With r2SCAN meta-GGA, we obtain for orthorhombic MoOs8Re (space group Amm2, no. 38) an atomic volume of 14 Å³/atom. With r2SCAN meta-GGA, we obtain for CaGa5Si3 (space group C2/m) (no spin) an E_f of -0.2 eV atom⁻¹. Calculations on orthorhombic Ba2O3Sn (space group Pnma, no. 62) with r2SCAN meta-GGA yield an atomic volume of 21 Å³/atom. Calculations on Ta (space group Im-3m) with r2SCAN meta-GGA yield a calculated E_gap of 0.0 eV. As measured, Ta (Im-3m) has a band gap of 0 eV (a metal, no gap). Calculations on monoclinic CuSi2V (space group P2_1/m, no. 11) with r2SCAN meta-GGA yield a net magnetic moment μ of 0.0 μB per atom. Calculations on monoclinic CoGa4Pd7 (space group Pm, no. 6) with DFT-LDA yield an atomic volume of 14 Å³/atom. With G0W0@HSE06, we obtain for monoclinic Cd4F4H6MgO8Pb (space group Pm, no. 6) (start: HSE06) a minimum direct G0W0 band gap (HSE06 starting point) of 3.68 eV and a difference between the lowest direct and fundamental band gaps (E_dir − Eg) from G₀W₀ on top of HSE06 of 0.02 eV. Calculations on monoclinic Ga2MgO6Ti (space group P2/c, no. 13) with r2SCAN+rVV10 yield a calculated E_gap of 3.9 eV. With r2SCAN+U, we obtain for monoclinic CsCu6F18 (space group P2/m, no. 10) an atomic volume of 14 Å³/atom. With r2SCAN meta-GGA, we obtain for LuGaO (space group P-3) a net magnetic moment μ of 0.0 μB per atom. With r2SCAN+rVV10, we obtain for monoclinic AgGeSiTe4 (space group C2/c, no. 15) an E_f of -0.1 eV atom⁻¹. Calculations on hexagonal MoTe4W (space group P-6m2, no. 187) with r2SCAN meta-GGA yield a net magnetic moment μ of 0.0 μB per atom.